Computed values

According to TASK, Lu2MgO4 (Fd-3m) has a computed direct band gap of 5.570 eV.
According to AFQMC, Ca2SeS (R-3m) has a cohesive energy Ec of 4.697 eV/atom.
At the DFT (PBEsol) level, CdTl2F4 (I4/mmm) (remark: doubtful) shows a directionally averaged hole effective mass (harmonic mean) of 1.578 m_0.
At the DFT-LDA level, Pt2Nb3Ti3 (Pmm2) shows a volume per atom of 16.0 Å³/atom.
According to HSE06 hybrid DFT, Nb2Ta3HfC3 (P3m1) (remark: doubtful: it includes the strain energy of another functional's geometry) has a ΔEf of -0.72 eV/atom.
According to MACE-MPA-0 (machine-learned potential), Gd6As2PSb3 (C2/m) (remark: without LO-TO splitting) has a top zone-centre optical mode of 219 cm⁻¹.
At the DFT (PBEsol) level, Ni2RuPtSi2 (P4mm) (remark: without LO-TO splitting) shows a top zone-centre optical mode of 438 cm⁻¹.
According to r2SCAN meta-GGA, Pt4GeSi (P4/mmm) has an elastic constant C33 of 244.8 GPa, an elastic constant C44 of 53.93 GPa, an isotropic Poisson ratio (VRH) of 0.358, a longitudinal sound speed in the polycrystalline material of 4.412 km/s, an isotropic aggregate VS of 2.074 km/s and a Debye temperature (elastic) of 275.4 K.
At the HSE06 hybrid DFT level, Au3Sc2Ca (P4/mmm) shows a DOS within ~0.2 eV of EF of 0.482 states/eV per atom.
According to HSE06 hybrid DFT, Sn2Si2Ge (R3m) (-2.4% uniaxial strain along [0001]) has a volume per atom of 25.8 Å³/atom.
At the r2SCAN meta-GGA level, InScCs2I4Br2 (P-1) shows a static εr of 13.3.
At the TASK level, CoCaOS (Cmc21) shows a maximum spin magnetic moment on a single atom of 2.442 μB. In experiments on CoCaOS (P63mc), the ordered moment is 2.72 μB (for Co, 8 K, neutron powder diffraction).
At the PET-OMat-S (machine-learned potential) level, PdRh (P-6m2) shows a ΔEf of 0.11 eV/atom.
At the DFT-LDA level, φ-In2Ag (I4/mcm) shows a DOS within ~0.2 eV of EF of 0.382 states/eV per atom.
According to r2SCAN meta-GGA, HfNbSn (I4mm) has a resistivity–mean free path product in the basal plane of 16.59 10⁻¹⁶ Ω m² and a product of resistivity and electron mean free path along the c direction of 10.96 10⁻¹⁶ Ω m².
According to HSE06+D3(BJ), RhO2F6 (P-1) (at 8 GPa) has a maximum spin magnetic moment on a single atom of 1.154 μB.
At the HSE06 hybrid DFT level, BiGaS2 (P2/c) shows a computed bandgap energy of 0.00 eV.
According to DFT-LDA, Sn4Te4SeS (P2/m) has a minimum optical phonon frequency ω_min at the Γ point (imaginary modes negative) of 43.72 cm⁻¹.
According to r2SCAN meta-GGA, CuRbCs4O2S (P4/mmm) (remark: doubtful) has a directionally averaged hole effective mass (harmonic mean) of 2.388 m_0.
According to r²SCAN+SOC, Sn2GaCuBa (I4mm) has a DOS within ~0.2 eV of EF of 0.320 states/eV per atom.
At the DFT (PBEsol) level, Hf2CaSrN4 (P4mm) (remark: without LO-TO splitting) shows a top zone-centre optical mode of 743 cm⁻¹.
According to HSE06 hybrid DFT, CdZnSr4 (Cmmm) has a compression modulus of 17 GPa.
At the GW (G0W0@r²SCAN) level, CdB2SiO6 (R-3) (on the lattice of CdB2GeO6) shows a computed direct band gap of 6.397 eV.
At the HSE06 hybrid DFT level, Mo4Ti (R-3m) shows a ΔEf of -0.13 eV/atom.
At the SevenNet-0 (machine-learned potential) level, Sn4ZnMg7 (P-43m) shows a minimum optical phonon frequency ω_min at the Γ point (imaginary modes negative) of 44.88 cm⁻¹.
At the vdW-DF-cx level, TiZrHfSe6 (P312) (at 2 GPa) shows a DOS within ~0.2 eV of EF of 0.215 states/eV per atom.
According to HSE06 hybrid DFT, InLaO3 (Imma) has a computed direct band gap of 4.293 eV.
At the PET-OMat-S (machine-learned potential) level, Li4NCl (R-3m) shows a volume per atom of 12.7 Å³/atom.
At the HSE06+D3(BJ) level, SiSTe (R-3m) (+1.5% biaxial strain in the (0001) plane) shows a volume per atom of 21.4 Å³/atom.
At the DFT (PBEsol) level, AlGa2PBi2 (I-4m2) shows an elastic constant C33 of 78.80 GPa, an elastic constant C44 of 31.05 GPa, an isotropic Poisson ratio (VRH) of 0.287, a longitudinal sound speed in the polycrystalline material of 3.713 km/s, an isotropic aggregate VS of 2.028 km/s and a Debye temperature (elastic) of 223.1 K.
According to HSE06 hybrid DFT, VZrSe2Te2 (P2/m) has a computed bandgap energy of 0.00 eV.
At the HSE06 hybrid DFT level, AlCuMg (P-62m) shows a compression modulus of 75 GPa.